Computed values

potassium iodide KI in Cmcm by r²SCAN+rVV10 → average volume per atom 40.3 Å³/atom; vs experimental value: KI (Fm-3m): volume = 44.09 Å³/atom (diffraction)
BaCuScTe3 in Cmcm by HSE06 → calculated direct gap Eg^dir 1.28 eV
lithium calcium actinium nitride LiCaAcN2 in P3m1 by r²SCAN+rVV10 → formation energy from the elements -0.99 eV/atom
Rb2(IO3)(NO3) in Cm by an optimally tuned hybrid (PBE-based) → tuned amount of Fock exchange in the short range 27.6 %, WF spread Ω for the orbital used to tune the hybrid 2.42 Å²
Hf(CN2)2 in C2/m by r²SCAN+D4 → lowest Γ-point optical vibrational wavenumber 146 cm⁻¹, highest zone-centre phonon wavenumber with the longitudinal-optical (LO) correction 2293 cm⁻¹
3R-AgRhO2, temperature: 300 by r2SCAN → lattice thermal conductivity along the most conductive direction at 300 K (BTE, r2SCAN) 72.93 W/(m·K), minimum over directions of the lattice thermal conductivity κl at 300 K from r2SCAN Boltzmann transport 39.47 W/(m·K), highest-to-lowest directional ratio of lattice thermal conductivity κl at 300 K obtained by solving the BTE with r2SCAN force constants 1.85, isotopically pure average lattice thermal conductivity at 300 K (r2SCAN, BTE) 62.37 W/(m·K), average frequency-normalised phonon linewidth at 300 K (Boltzmann transport, r2SCAN) 0.7 %, relative coherence contribution to the lattice thermal conductivity at 300 K (BTE, r2SCAN) 0.0 %
thallium mercury fluoride TlHgF in P4mm by optB86b-vdW → formation energy from the elements -1.07 eV/atom
calcium silver bromide CaAgBr3 in R3c by HSE06 → calculated band gap Eg 3.57 eV
B2CN in P-4m2 by r2SCAN → density ρ 3.15 g/cm3, electronic DOS g(EF) 0.14 per eV per atom
rubidium sodium hafnium oxide RbNaHfO3 in Cmcm by r2SCAN → calculated band gap Eg 4.39 eV
GaGeTe in R-3m by r²SCAN+rVV10 → average sound velocity vm 2.06 km s⁻¹, max. P-wave velocity VP over all directions 4.35 km s⁻¹, speed of the slowest acoustic mode in its slowest direction 1.44 km s⁻¹, acoustic impedance Z (polycrystal) 18.0 MRayl, Cahill minimum thermal conductivity κ_min at 300 K 0.43 W/(m·K)
nickel aluminum silicide NiAlSi in Pnma by r²SCAN, for the best-conducting or the mean polarisation → lowest plasmon energy (best-conducting or mean polarization) 19.38 eV
TlGeI2Br in Cm by r²SCAN+rVV10 → average volume per atom 38.5 Å³/atom
MoIrB in P-62m by PBE → density ρ 13.65 g/cm3, decomposition energy (negative if stable) 214 meV/atom, crystal binding energy relative to isolated atoms 6.84 eV/atom, electronic DOS g(EF) 1.00 per eV per atom
ZrNb2O6F2 in Cm by r²SCAN, of the electrons alone, at long wavelengths → birefringence magnitude 0.479, refraction index 2.138
HgICl in Pmmn by r²SCAN+D4 → density ρ 5.96 g/cm3, decomposition energy (negative if stable) 34 meV/atom